First-principles data

At the HISS level, Fe₂PdAl₂B₂ (space group Cmmm) shows a calculated electronic band gap of 0.0 eV. At the hybrid DFT (HSE06) level, Lu₂ScCuO₆ (space group P1̄) shows a calculated electronic band gap of 2.1 eV. According to HSEsol, RhCo₃Ni₂Al₆ (space group C2/m) has a calculated electronic band gap of 0.0 eV. According to hybrid DFT (HSE06), the (100) surface of Na2MgSnSe4 (space group I-4) (17.2 Å film) has a calculated electronic band gap of 2.5 eV. At the DFT (r2SCAN) level, KCdAs (space group P4/nmm) shows a calculated electronic band gap of 0.7 eV. At the DFT (PBEsol) level, GaAl₃N₂SbAs (space group Cm) shows a calculated electronic band gap of 0.0 eV. At the DFT (PBEsol) level, the (11-20) surface of Cr3N (space group P6322) (9.2 Å film) shows a calculated electronic band gap of 0.0 eV. According to GLLB-SC, CdZnSe2 (space group Pmn21) has a calculated electronic band gap of 1.6 eV. Experiment gives CdZnSe2 (alloy, F-43m) a band gap of 2.1 eV (experimental value quoted from Adachi's 2009 compilation).